Calculated properties

Q: What does DFT-r2SCAN give for a (1 0 0) slab of BiO2 (dibismuth tetroxide) (C2/c)?
A: The E_surf is 0.67 J/m^2.

Task: estimate the DFT-HSE06 result for HfTa3SiB3O16 (P-4m2).
Answer: calculated bandgap energy 4.80 eV

Q: What does DFT-r2SCAN give for Lu3Pt3Ti2 (P63/mcm) (non-spin-polarized)?
A: The average volume per atom is 19.4 Å³/atom.

Task: estimate the DFT-r2SCAN result for a neutral v(Sr) center in Ce2O4Sr (Fd-3m).
Answer: vacancy-induced Δμ_tot -2 μ_B

Q: What does DFT-r2SCAN give for the (211) surface of B2 TiCo (Pm-3m)?
A: The vacuum work function is 3.67 eV.

Task: estimate the DFT-r2SCAN result for Ga5As3Te3 (P31m).
Answer: formation enthalpy -0.38 eV/atom

Q: What does r2SCAN+rVV10 give for Cd3MgTe4 (1 0 2) (I-42m)?
A: The E_surf is 0.40 J/m^2.

Q: What does DFT-PBEsol give for Ra3Sn2Te6 (R-3c) (compare: mixture)?
A: The volume calculated with the PBEsol functional is 42.81 Å³/atom and the energy of formation ΔEf (GGA-PBEsol) is -0.939 eV/atom.

Task: estimate the DFT-r2SCAN result for IrSiTa (F-43m).
Answer: calculated density 12.86 g/cc, decomposition energy ΔEd (compound minus competing phases) 45 meV/atom and crystal binding energy relative to isolated atoms 7.42 eV/atom

Task: estimate the DFT-r2SCAN result for Rb2Se3V (1 1 -1) (C2/m).
Answer: E_surf 0.15 J/m^2

Task: estimate the DFT-r2SCAN result for O2Sc2Se (P-3m1).
Answer: shear modulus μ 77 GPa and E-modulus 194 GPa

Task: estimate the DFT-r2SCAN result for NaAcMnWO6 (Pc).
Answer: total magnetic moment per atom 0.00 μB/atom

Task: estimate the r2SCAN, against HSE06's band edges result for As on Se's site in MgBeSe2 (Pna21).
Answer: donor ionisation energy (EC − ED) 3.29 eV, EA − EV 1.29 eV, deepest defect energy level (above the VBM or below the CBM, whichever is closer) 1.29 eV, acceptor PL peak energy 2.31 eV and classical energy barrier to non-radiative capture at the defect 2.62 eV

Q: What does HSE06 with spin-orbit coupling where it matters, averaged at 300 K, over all directions give for Ag2Al6AsP3S4 (Pm) (carriers: holes)?
A: The average effective mass of holes with the HSE06 hybrid functional is 0.55 mₑ.

Q: What does r2SCAN+U give for LiMnO2 (lithium manganese dioxide) (I41/a)?
A: The largest atomic magnetic moment is 3.31 μ_B, the spontaneous magnetization is 0.00 T and the energy by which FM order is favored over the best competing order is -24 meV per magnetic atom.
As measured, LiMnO2 (Pmmn) has an ordered moment of 3.69 μB (for Mn, 11 K, neutron powder diffraction).

Q: What does DFT-r2SCAN give for α'-Sr2SiO4 (Pnma)?
A: The average volume per atom is 13.9 Å³/atom.

Task: estimate the RPA, on RPBE's structures result for L10 NiPt (1 0 1) (P4/mmm) (sites: 1).
Answer: hydrogen adsorption energy in the random phase approximation -0.49 eV

Task: estimate the DFT-r2SCAN result for Co4MnTaTi2 (P4/mmm).
Answer: average volume per atom 13.3 Å³/atom

Q: What does DFT-r2SCAN give for Ni2PtS (I4/mmm)?
A: The bulk modulus K is 51 GPa.

Task: estimate the DFT-r2SCAN result for Bi3Ga5O12 (Pm).
Answer: formation enthalpy -1.78 eV/atom

Task: estimate the r2SCAN+rVV10 result for ZrSi3S8 (P21).
Answer: bulk modulus K 20 GPa

Q: What does DFT-r2SCAN give for KBiO(SO4) (I-4)?
A: The total magnetic moment per atom is 0.00 μB/atom.

Q: What does DFT-r2SCAN give for Ni-stabilized beta''-alumina (Al10Na2NiO17)?
A: The bulk modulus K is 158 GPa.

Task: estimate the DFT-r2SCAN result for a neutral C vacancy in Hf3Nb4C5 (P-1).
Answer: vacancy-induced Δμ_tot 0.00 μ_B